Calculated properties

Formula	Symmetry	System	Functional	Remark	Atomic volume [Å³ per atom]	experimental value
In<sub>3</sub>Al<sub>2</sub>N<sub>4</sub>As	Imm2	-	PET-OMat-S (machine-learned potential)	-	15.8	-
Sc<sub>6</sub>Bi<sub>2</sub>SbTe<sub>3</sub>	C2/m	under biaxial strain of -1.5% in the (001) plane	r²SCAN+SOC	-	25.7	-
Mg<sub>3</sub>Pd<sub>4</sub>Ga<sub>2</sub>	P-3m1	under biaxial strain of -1.2% in the (0001) plane	HSE06	-	15.3	-
Ti<sub>2</sub>ZnN	P6<sub>3</sub>/mmc	under biaxial strain of +1% in the (0001) plane	BEEF-vdW	-	13.5	-
LaPdPtGe<sub>2</sub>	F222	ordered variant in I-4m2	r2SCAN	-	19.5	-
U<sub>2</sub>Rh<sub>2</sub>Sn	P4/mbm	under biaxial strain of +4.5% in the (001) plane	PBEsol	-	20.4	-
Cr3B4	Immm	-1.6% uniaxial strain along [001]	r2SCAN	-	7.8	unstrained Cr3B4 (Immm): volume 8.20 Å³/atom (diffraction)
Sc<sub>2</sub>O<sub>3</sub>	R-3	-	LDA	-	11.8	Sc2O3 (Ia-3): volume 11.80 Å³/atom (diffraction)
CClF<sub>3</sub>	Cmc2<sub>1</sub>	under 1 GPa pressure	HSE06+D3	-	15.1	-
Zn<sub>3</sub>Sb<sub>2</sub>	C2/m	under biaxial strain of +1.2% in the (010) plane	PET-MAD-S 1.6 (machine-learned potential)	-	25.7	-
MoWN2	P-6m2	at 5 GPa	PET-OMat-S (machine-learned potential)	-	10.1	-
VCr2AlB4	Pmmm	-	MS1	-	8.7	-
BeAg2GeO4	I-4	-	r²SCAN0	-	11.6	-
full-Heusler FeCo<sub>2</sub>Ga	-	under biaxial strain of +0.8% in the (001) plane	PBEsol	-	11.2	unstrained FeCo2Ga (Fm-3m): volume 11.80 Å³/atom (diffraction)
Sr<sub>6</sub>IrO	P-31m	+0.8% uniaxial deformation along [0001]	LDA+SOC	-	36.6	-
TaFeRh<sub>6</sub>	P4/mmm	-	PBEsol	-	13.8	-
Fr2Cu2Br3Cl3	R-3m	-	r2SCAN	-	26.8	-
RbFeO<sub>6</sub>I	P312	under 20 GPa pressure	MACE-MPA-0 (machine-learned potential)	doubtful: it relaxed to a cell whose proportions differ from the given one's by over 8%	12.5	-
Co<sub>3</sub>GaC	Pm-3m	-	r²SCAN+rVV10	-	10.0	-
paramelaconite (Cu<sub>4</sub>O<sub>3</sub>)	-	under biaxial strain of -2.4% in the (110) plane	CHGNet 0.3.0 (machine-learned potential)	-	12.2	unstrained Cu4O3 (I41/amd): volume 12.09 Å³/atom (diffraction)
Ni2Al3	P63/mmc	at 6 GPa	PET-OMAD-S (machine-learned potential)	-	13.9	-
ScAuHg	P4/mmm	-	LAK	-	21.2	-
KSbI<sub>4</sub>	C2/m	-	SevenNet-0+D3(BJ) (machine-learned potential)	-	42.3	-
RhCu	Pm-3m	-	optB88-vdW	-	13.2	-
HgB2GeO6	R-3	-0.75% biaxial strain in the (11-20) plane	r2SCAN	-	10.0	-
Mg<sub>2</sub>RhAl	P6<sub>3</sub>/mmc	-	HISS	-	17.4	-
Hf<sub>3</sub>Ru<sub>4</sub>Sb	R-3m	-	SevenNet-0 (machine-learned potential)	-	17.0	-
RbGeO	I4/mmm	under 2 GPa pressure	r2SCAN	-	24.4	-
WAlO<sub>4</sub>	Immm	under 10 GPa pressure	PBEsol	doubtful: the cells may differ in a second way, such as a distortion that only some of them made, so their differences needn't come from the stated change	9.7	WAlO4 (C2/m) at ambient pressure: volume 9.78 Å³/atom (diffraction)
LaAlF6	Fm-3m	-2% uniaxial strain along [110]	PBEsol	-	17.6	-
Sc<sub>2</sub>V<sub>2</sub>O<sub>7</sub>	C2/m	ferromagnetic	r2SCAN	-	12.8	-
Co3Ni	P63/mmc	-	TPSS	-	10.5	-